First-principles data

[r2SCAN meta-GGA] CoH6LaNi4 in P3m1: largest site-resolved magnetic moment = 1.42 μB, magnetization = 0.00 T, unsigned degree of spin polarisation at E_F = 0.0 %
[r2SCAN+U] BaFeO3 in C2/c: largest site-resolved magnetic moment = 1.81 μB, magnetization = 0.00 T, energy by which FM order is favored over the best competing order = -55 meV per magnetic atom [lab value: BaFeO3 (cubic perovskite, Pm-3m): saturation moment per atom = 0.7 μB (powder, in a saturating field, magnetisation)]
[r2SCAN meta-GGA] AsMnNi in P-62m: largest site-resolved magnetic moment = 3.79 μB, magnetization = 0.00 T, unsigned degree of spin polarisation at E_F = 0.0 %, energy by which FM order is favored over the best competing order = -24 meV per magnetic atom
[r2SCAN+rVV10] CrI2 in C2/m: largest site-resolved magnetic moment = 3.68 μB, magnetization = 0.00 T, energy by which FM order is favored over the best competing order = -10 meV per magnetic atom [lab value: CrI2 (Cmc21): ordered moment = 2.95 μB (for Cr, 8 K, time-of-flight neutron powder diffraction)]
[r2SCAN meta-GGA] AgCoF6Li in Pc: largest site-resolved magnetic moment = 3.00 μB, magnetization = 0.00 T, energy by which FM order is favored over the best competing order = -10.5 meV per magnetic atom
[r2SCAN+U] FeLi3NbO5 in Cm: largest site-resolved magnetic moment = 3.41 μB, magnetization = 0.00 T, energy by which FM order is favored over the best competing order = -34 meV per magnetic atom
[r2SCAN+rVV10] Cr3GeN in P-421m: largest site-resolved magnetic moment = 2.47 μB, magnetization = 0.00 T, unsigned degree of spin polarisation at E_F = 0.0 %
[r2SCAN+U] AlBaFeO4 in C2: largest site-resolved magnetic moment = 3.67 μB, magnetization = 0.00 T, energy by which FM order is favored over the best competing order = -239.8 meV per magnetic atom
[r2SCAN+rVV10] marcasite-type MnSb2: largest site-resolved magnetic moment = 3.75 μB, magnetization = 0.00 T, unsigned degree of spin polarisation at E_F = 0.0 %, energy by which FM order is favored over the best competing order = -61 meV per magnetic atom [lab value: ordered moment = 2.7 μB (for Mn, 4 K, powder neutron diffraction)]
[PBE+U] Cr2CsF6 in C2: largest site-resolved magnetic moment = 3.10 μB, magnetization = 0.00 T, energy by which FM order is favored over the best competing order = -3 meV per magnetic atom
[r2SCAN+U] Ag2AlCrO4 in R-3m: largest site-resolved magnetic moment = 2.40 μB, magnetization = 0.00 T, energy by which FM order is favored over the best competing order = -20 meV per magnetic atom
[r2SCAN meta-GGA] Fe2KS2 in I4/mmm: largest site-resolved magnetic moment = 2.97 μB, magnetization = 0.00 T
[r2SCAN+rVV10] Cu3O4Sr in Cmmm: largest site-resolved magnetic moment = 0.57 μB, magnetization = 0.00 T
[DFT (PBE)] AgCrP2Se6 in Fdd2: largest site-resolved magnetic moment = 2.71 μB, magnetization = 0.15 T, energy by which FM order is favored over the best competing order = 6 meV per magnetic atom
[r2SCAN meta-GGA] CsSb12V4 in Im-3: largest site-resolved magnetic moment = 2.25 μB, magnetization = 0.00 T, unsigned degree of spin polarisation at E_F = 0.0 %, energy by which FM order is favored over the best competing order = -5 meV per magnetic atom
[r2SCAN+U] Au3FeNa4O8 in C2/m: largest site-resolved magnetic moment = 2.70 μB, magnetization = 0.00 T, energy by which FM order is favored over the best competing order = -26 meV per magnetic atom
[r2SCAN+rVV10] FeI3Tl in Pnma: largest site-resolved magnetic moment = 3.50 μB, magnetization = 0.00 T, energy by which FM order is favored over the best competing order = -8 meV per magnetic atom
[r2SCAN meta-GGA] FeSbO4 in Cm: largest site-resolved magnetic moment = 3.91 μB, magnetization = 0.29 T, energy by which FM order is favored over the best competing order = -112 meV per magnetic atom
[r2SCAN+U] AgCrF6Pd in P42nm: largest site-resolved magnetic moment = 2.44 μB, magnetization = 0.00 T, energy by which FM order is favored over the best competing order = -4 meV per magnetic atom
[r2SCAN meta-GGA] CrMnSe2 in C2/m: largest site-resolved magnetic moment = 4.35 μB, magnetization = 0.00 T, energy by which FM order is favored over the best competing order = -112 meV per magnetic atom
[r2SCAN meta-GGA] LaY2H4 in R-3m: largest site-resolved magnetic moment = 0.11 μB, magnetization = 0.06 T, unsigned degree of spin polarisation at E_F = 8 %, energy by which FM order is favored over the best competing order = 50 meV per magnetic atom
[DFT (PBE)] Pt3Yb in Pm-3m: largest site-resolved magnetic moment = 0.51 μB, magnetization = 0.11 T, unsigned degree of spin polarisation at E_F = 65 %, energy by which FM order is favored over the best competing order = 3 meV per magnetic atom
[r2SCAN+U] Cl7Co2W in P2/c: largest site-resolved magnetic moment = 2.68 μB, magnetization = 0.25 T, energy by which FM order is favored over the best competing order = -101 meV per magnetic atom
[r2SCAN meta-GGA] F6TiV in Fm-3m: largest site-resolved magnetic moment = 1.99 μB, magnetization = 0.00 T, energy by which FM order is favored over the best competing order = -2 meV per magnetic atom